Calculated properties

Crystal	Symmetry	System	Functional	Calculated band gap [eV]	observed
Zr5Ti4Ir4	I4/m	-	HSE12	0.00	-
Ta2Se3	P21/m	(010) surface, 6.7 Å film	HSE12	0.00	-
Zr3In	-	(0001)-oriented film, approximately 10 Å thick, with Al on the outermost In sites	hybrid DFT (HSE06)	0.00	-
Ta3Mo2Rh	Cmmm	(010) slab, slab thickness = 20.1 Å	r²SCAN+SOC	0.00	-
Si2Te2I	P-1	2D sheet, 2-layer slab	SCAN	1.70	-
Cu2CdSiS4	I-42m	(100) slab, slab thickness = 13.5 Å	HISS	2.29	bulk Cu2CdSiS4 (Pmn21): band gap = 2.52 eV (powder, UV/Vis/NIR diffuse reflectance)
CoPt2Ni	Pmm2	(110) slab, slab thickness = 8.6 Å	hybrid DFT (HSE06)	0.00	-
Pd2Si	Fm-3m	(311) slab, slab thickness = 11.9 Å	r²SCAN+SOC	0.00	bulk Pd2Si (P-62m): band gap = 0 eV (a metal, no gap)
CoPt2Pd	R-3m	(11-20) surface, 6.8 Å film	WC	0.00	-
chalcopyrite CdSiSb2	-	(110) slab, slab thickness = 9.0 Å	SCAN	0.40	-
Ag9Cu	P4/mmm	(110) slab, slab thickness = 8.1 Å	hybrid DFT (HSE06)	0.00	-
LaPdAuSn2	P4/nmm	(100) slab, slab thickness = 4.6 Å	DFT-PBEsol	0.00	-
Ba4CuZn	P4/mmm	(101) slab, slab thickness = 11.5 Å	DFT-PBEsol	0.00	-
SrGa6	P4/nbm	(101) slab, slab thickness = 9.5 Å	HISS	0.00	-
LaPd5Al2	I4/mmm	(100) slab, slab thickness = 10.4 Å	DFT (r2SCAN)	0.00	-
Ag2Al3	R-3m	(10-11) slab, slab thickness = 7.6 Å	hybrid DFT (HSE06)	0.00	-
Y5Ag	P4/mmm	(110) slab, slab thickness = 7.5 Å	DFT-PBEsol	0.00	-
Ta5Mo	C2/m	-	MVS	0.00	-
YSc2InN4	C2/m	-	DFT (LDA)	0.82	-
CaTlSCl	R3m	-	r²SCANh	3.38	-
YCuBC	P4/nmm	(100) slab, slab thickness = 5.3 Å	HISS	0.00	-
BaSrGeS4	P2_1/m	-	mBJ	3.51	-
Pb8Te	I4/mmm	-	DFT-PBEsol	0.00	-
GeSSe	P2_1/c	-	HSE12	3.50	-